Task: estimate the r²SCAN result for the neutral Hf vacancy in HfBaS3 (I4/mcm) (supercell of 30 atoms).
Answer: mean outward NN displacement Δr around the defect -0.082 Å and largest host-atom relaxation distance 0.469 Å

Task: estimate the GGA-PBEsol result for Cd4S2SeTe (R3m).
Answer: single-crystal elastic constant C33 83.29 GPa and single-crystal elastic constant C44 12.89 GPa

Q: What does r²SCAN give for Au replacing Pt in PtCoSi2 (Pmc21) (doped with 12.5% gold)?
A: The unit-cell parameter a is 3.403 Å, the b lattice parameter is 5.908 Å, the unit-cell edge length c is 5.279 Å, the average nearest-neighbor distance at the 10-coordinate dopant site is 2.663 Å and the per-atom volume change ΔV/V0 is 0.553 %.

Q: What does GGA-PBE give for AlGa2As3 (P3m1)?
A: The mean atomic volume is 24 Å^3/atom.

Task: estimate the vdW-DF-C09 result for a 2D slab of Na2H6SnO6 (R-3) (1-layer).
Answer: cleavage energy Ecl 0.7 J/m^2

Experiment gives AlN (F-43m) a smallest direct gap of 5.93 eV (film, spectroscopic ellipsometry).
Q: What does GGA-PBE give for a (001) slab of rock-salt AlN (10.1 Å slab)?
A: The calculated lowest direct bandgap is 3.498 eV.

Task: estimate the HSE06@PBE result for MgCdS2 (P3m1).
Answer: calculated lowest direct bandgap 2.969 eV

As measured, Cu2SrO2 (I41/amd) has a band gap of 3.3 eV (298 K).
Task: estimate the GGA-PBEsol result for Cu2SrO2 (I41/amd).
Answer: calculated max. energy gap near EF 1.758 eV and calculated HOMO-LUMO gap 1.758 eV

Q: What does AM05 give for the (11-20) surface of Ga3B2As4Sb (R3m) (5.8 Å film) (remark: doubtful)?
A: The work function Φ is 4.8 eV.

Task: estimate the PBE+D3 result for the neutral Sn vacancy (site 2 of 2) in Sn2CdMgO6 (R3) (supercell of 40 atoms).
Answer: total spin moment ms of the cell 4 Bohr magnetons and maximum spin magnetic moment on a single atom 0.569 Bohr magnetons

Task: estimate the PET-MAD-S 1.6 (machine-learned potential) result for AgSbS3 (C2/m).
Answer: bulk modulus B0 15 GPa

Task: estimate the r²SCAN result for Ga replacing Cd in CdZnGeSiO6 (R3) (1 of 4 replaced).
Answer: substitution energy E_sub 1.0 eV

Q: What does r²SCAN give for a (0001) slab of LuOF (R-3m) (12.4 Å slab)?
A: The ionization energy is 6.8 eV.

Task: estimate the HSE06@PBE result for a (100) slab of ZnMgF4 (Cmmm) (6.5 Å slab).
Answer: electron affinity (EA) 4.0 eV

Task: estimate the r²SCAN result for a neutral P vacancy in FePI (Pmn21) (24-atom cell).
Answer: total spin moment ms of the cell 5 Bohr magnetons and maximum spin magnetic moment on a single atom 2.112 Bohr magnetons

Q: What does GGA-PBE give for ε-Hf3N2?
A: The DOS near EF (about ±0.2 eV) is 0.310 states/eV per atom.